Ga2SnBi2 [I4/mmm] by vdW-DF-cx -> formation energy 0.08 eV/atom
Ru2Ge [Pnma] by DFT (PBEsol) -> density of states within about 0.4 eV of the Fermi level 0.876 states/eV per atom, shear modulus (Hill average) 101.3 GPa, Young's modulus (Hill average) 269.1 GPa, highest zone-centre vibration of the computed cell 286.4 cm⁻¹, Poisson's ratio (Hill average) 0.329, longitudinal speed of sound in a polycrystal 5.954 km/s
ordered Na0.5Li0.5TiS2 [P2/m], (1+1) SL by DFT (PBEsol) -> formation energy -1.46 eV/atom
ordered PdPbSe0.5S0.5 [Pc], (2+2) SL by MACE-MPA-0 (machine-learned potential) (remark: doubtful: it relaxed to a cell whose proportions differ from the given one's by over 8%) -> formation energy -0.32 eV/atom
Ti2Pt3 [Cmcm] by EAM (force field) -> volume 16.0 Å³/atom
NaCuMnTe2 [P3m1] by DFT (r2SCAN) -> volume 25.7 Å³/atom
TlInSb4 [P6/mmm], (2+2) SL by DFT-LDA -> theoretical band gap 0.00 eV
TiNi4 [R-3m] by DFT (PBEsol) -> formation energy -0.01 eV/atom
SrEu2Bi2 [P-3m1] by DFT (PBEsol) -> formation energy -0.86 eV/atom
Cd5Y [Cmmm] by DFT (PBEsol) -> formation energy -0.21 eV/atom
Ba4Mg3Cd [Im-3m] by DFT (r2SCAN) -> lattice constant a 8.682 Å, density 3.728 g/cm³, mean distance to the nearest neighbour 3.759 Å, mean distance from Ba to its 8 nearest neighbours 3.759 Å
ordered Pd2AgZn0.5Hg0.5 [Pmma], (2+2) SL by SOGGA11 -> volume 16.7 Å³/atom
Te2As2S, two-dimensional structure, 2L, parallel, top-layer Te over bottom-layer As by DFT-LDA -> ionization potential 5.05 eV
Mo6RhGa [Pm-3] by DFT (r2SCAN) -> formation energy -0.08 eV/atom
Ba2PtCuBiSb [P3m1], (2+2) SL by DFT (PBEsol) -> formation energy -0.73 eV/atom
ordered Mg2Zn0.5Hg0.5As2 [P3m1], (1+1) SL by HSEsol -> theoretical band gap 0.57 eV
manganese disulphide (MnS2) [P63/mmc] by rev-vdW-DF2 -> volume 15.9 Å³/atom [measured: MnS2 (Pa-3): volume = 18.76 Å³/atom (diffraction)]
BaSrAu2P2 [I-4m2], 1 + 1 superlattice by SevenNet-l3i5 (machine-learned potential) -> shear modulus (Hill average) 17.59 GPa, Young's modulus (Hill average) 47.43 GPa, elastic constant C11 77.90 GPa, elastic constant C12 30.78 GPa, elastic constant C13 42.75 GPa, elastic constant C33 84.01 GPa
LaCuHgAu [Amm2], (1+1) SL by r2SCAN+SOC -> density of states within about 0.4 eV of the Fermi level 0.522 states/eV per atom
BaNiPdGa [P2/m], (1+1) SL by DFT (r2SCAN) -> volume 22.4 Å³/atom
WRe4Al [F-43m] by DFT (PBEsol) -> volume 15.6 Å³/atom
FeCoNiPt [Pmm2], (1+1) SL by DFT (PBEsol) -> volume 11.9 Å³/atom
ScCo2Al2 [I4/mmm] by revTPSS (remark: doubtful: it includes the strain energy of another functional's geometry) -> formation energy -0.23 eV/atom
RbAuC2 [P42/mmc] by hybrid DFT (HSE06) -> theoretical band gap 3.14 eV